Computed values

According to RPBE, the cadmium magnesium zinc telluride Cd₄MgZn₃Te₈ in I4̄m2 has a volume of 35.3 A^3/atom.
At the PBEsol level, ZnSnBi₂ intermetallic in R3m shows a volume of 33.8 A^3/atom.
According to PET-OMat-S (machine-learned potential), MoSi₃C₄ in P3m1 has a volume of 11.1 A^3/atom.
At the PBEsol level, the niobium boride NbB₂ in Cmmm shows a volume of 9.1 A^3/atom.
At the PET-OMat-S (machine-learned potential) level, Pb₃S₂Se in I4/mmm shows a volume of 28.1 A^3/atom.
According to PBEsol, RbAuI3 in C2/m has a volume of 39.1 A^3/atom. In experiments on RbAuI3 (C2/m), the volume is 40.85 Å³/atom (295 K, diffraction).
At the PBE level, Hf₅CN₄ in I4/m shows a volume of 11.8 A^3/atom.
According to SevenNet-0 (machine-learned potential), cubic BaTiO₃ has a volume of 13.1 A^3/atom. As measured, it has a volume of 12.89 Å³/atom (diffraction).
At the PET-OMat-S (machine-learned potential) level, AlInGaTe₂S₂ in Pm shows a volume of 28.2 A^3/atom.
At the LDA level, Y₂Sc₆AlInN₁₀ in P1 shows a volume of 11.5 A^3/atom.
At the PBE level, beta-brass (CuZn) shows a volume of 13.1 A^3/atom. In experiments on it, the volume is 12.77 Å³/atom (diffraction).
At the PBEsol level, Ba₂Sr₂Zr₂SnPbO₁₂ in P4̄m2 shows a volume of 14.4 A^3/atom.